DFT results

formula  symmetry  functional  result  observed
Ta3VO8  P2/m  CHGNet 0.3.0 (machine-learned potential)  polycrystalline shear modulus in the Voigt-Reuss-Hill approximation 34.56 GPa; Young's modulus (Voigt–Reuss–Hill average) 95.83 GPa; Voigt-Reuss-Hill Poisson ratio ν_VRH 0.387; polycrystalline longitudinal elastic wave velocity vl 4.776 km s⁻¹; isotropic aggregate VS 2.054 km s⁻¹; θD^el 300.2 K  -
GaAlBi2  P3m1  SCAN  formation energy 0.04 eV atom⁻¹  -
triclinic bismuth nickelate  -  PBE+U  largest single-site spin moment (m_max) 1.760 μB  ordered moment = 1.76 μB (for Ni, 5 K, neutron powder diffraction)
MnPbBi  Fddd  GGA-PBE  magnetization M 1.10 μ_B/atom  -